Simulation summary

Nb2TiCrN4 (#10) by HSEsol => net moment 0.0 μB/atom
HfTi3O8 (#8), (100) in-plane biaxial strain of -1% by PBEsol => calculated smallest direct gap 2.925 eV
Hf2ZrCN2 (#139) by PBEsol => resistivity times mean free path, ρλ (along c) 18.67 10⁻¹⁶ Ω m²
wurtzite zinc telluride, (0001) in-plane biaxial strain of +1% by HSE06@PBE => calculated smallest direct gap 1.880 eV; vs measured: ZnTe (P63mc): band gap = 2.3 eV (nanostructure, micro-photoluminescence of single nanowires at room temperature)
delafossite AuAlO2 (#166) by MACE-MPA-0 (machine-learned potential) => elastic constant C11 316.1 GPa, elastic constant C12 113.1 GPa, elastic constant C13 67.19 GPa, elastic constant C33 234.3 GPa, elastic constant C44 -72.43 GPa
KMnPdF5 (#74) by PBE+U => largest spin moment on one atom 4.640 μB
rock-salt NbC (Fm-3m) by PBEsol => density of states within about 0.2 eV of the Fermi level 0.360 states/eV per atom, mean Fermi velocity 8.177 10⁵ m/s, shear modulus (Hill average) 214.3 GPa, Young's modulus (Hill average) 526.0 GPa, elastic constant C11 715.3 GPa, elastic constant C12 124.4 GPa; vs measured: shear modulus = 188 GPa (B1, 300 K), Young's modulus = 580 GPa, C11 = 620 GPa (rock salt, single crystal), C12 = 200 GPa (rock salt, single crystal)
Ag2HfMoO6 (R-3) by PBE => hole mass (harmonic mean over directions) 2.056 m_e
SiSn (#186), (0001) in-plane biaxial strain of -0.5% by PBE => lowest optical phonon at the zone centre (negative if imaginary) 47.43 cm⁻¹
AgYTe2 (#115), P = 1 GPa by PBE => lattice constant a 4.768 Å, lattice constant c 6.446 Å, density 5.122 g/cm³, mean distance to the nearest neighbour 2.848 Å, mean distance from the Y site to its 4 nearest neighbours 2.940 Å; vs measured: AgYTe2 (trigonal, CuScS2 type, P3m1) at ambient pressure: density = 6.6 g/cm³ (X-ray)
Ba2H3NO6 (P-62m), +3.6% biaxial strain in the (0001) plane, other dimensions held by LDA => calculated smallest direct gap 2.889 eV
Mn6CuAl (P4/mmm) by MACE-MPA-0 (machine-learned potential) (remark: without LO-TO splitting) => top optical phonon 275 cm-1
Ga5AlPAs5 (#156), ε_[1-100] = +0.5%, uniaxial by PBE => hole mass (harmonic mean over directions) 0.096 m_e, energy relative to the unstrained cell 0.158 meV/atom, uniaxial stress, positive in tension 0.548 GPa
TaMoTe4 (#187), (0001) in-plane biaxial strain of +1.2% by r2SCAN+rVV10 => calculated band gap 0.0 eV
WCu (#123) by PBEsol => density of states within about 0.2 eV of the Fermi level 0.762 states/eV per atom, mean Fermi velocity 5.113 10⁵ m/s
TiWAl (#42), ε_[010] = -0.8%, uniaxial by LAK => density of states within about 0.2 eV of the Fermi level 0.728 states/eV per atom